Calculated properties

| Formula | Symmetry | Case | Method | Remark | Result | lab value |
|---|---|---|---|---|---|---|
| monoclinic wolframite scandium niobate | - | Zn replacing Sc (Zn_Sc), substituted fraction x = 1/8 | HSE06 | - | computed maximum gap around the Fermi energy 4.752 eV; computed energy gap between occupied and unoccupied states 0.153 eV; total magnetic moment per cell 1 μB; largest single-site spin moment (m_max) 0.161 μB | undoped ScNbO4 (monoclinic wolframite-type, P2/c): band gap 4.8 eV (powder, UV-vis diffuse reflectance) |
| CaAs₂ | Pnma, #62 | - | SevenNet-0 (machine-learned potential) | - | ΔE_f -0.76 eV per atom | - |
| Cd3Hg2ZnS6 | P3m1 | I substituting for S (next to 4 Cd), 1 in 18 | AM05 | - | computed energy gap between occupied and unoccupied states 0.000 eV | - |
| Nb₅S₂ (1 1 0) surface | I4/mmm, #139 | 4.7 Å thick film | GGA-PBEsol | - | specific surface energy 1.73 J/m2 | - |
| Ba₂LaAu (1 1 0) surface | P4mm, #99 | 11.1 Å thick film | HSEsol+SOC | - | computed VBM–CBM gap 0.00 eV | - |
| Cs₂NiBr₅ (1 0 0) surface | I4mm, #107 | 7.5 Å thick film | HISS | - | IP 7.23 eV | - |
| Sn5S6Se4 | P3m1 | neutral S vacancy (site 2 of 6), 45-atom cell, from the pure elements | LDA | doubtful: it includes the strain energy of another functional's geometry | defect formation energy 1.58 eV | - |
| Mg2YPd5 | I4/mmm | - | r²SCAN-L | - | density of states within about 0.4 eV of the Fermi energy 0.332 states/eV per atom | - |